Calculated properties

crystal	symmetry	functional	remark	result	experiment
chalcopyrite silver aluminium sulfide	I-42d, #122	HSEsol	-	theoretical least direct gap 3.08 eV; density 3.99 g/cm³; energy above competing phases -70 meV/atom	band gap 3.13 eV (chalcopyrite), density 3.94 g/cm³ (chalcopyrite)
perovskite OsNaO3	-	r2SCAN+rVV10	-	theoretical least direct gap 0.65 eV	band gap 0.1 eV (extrapolated to 0 K, by optical conductivity)
K4PbO4	P-1	PBE	-	theoretical least direct gap 1.75 eV	-
CuErS2	P3m1, #156	HSE06	4f levels left out	theoretical least direct gap 3.09 eV	-
zirconium triiodide	Cmcm, #63	HSE06	-	theoretical least direct gap 1.06 eV	-
C3H3S2I	P-1, #2	r2SCAN+D4	-	theoretical least direct gap 1.54 eV	-
lithium zinc thiophosphate	I4_1, #80	HSE06	-	theoretical least direct gap 3.04 eV	-
PbBa3S4	Pmmm, #47	HSE06	-	theoretical least direct gap 2.85 eV	-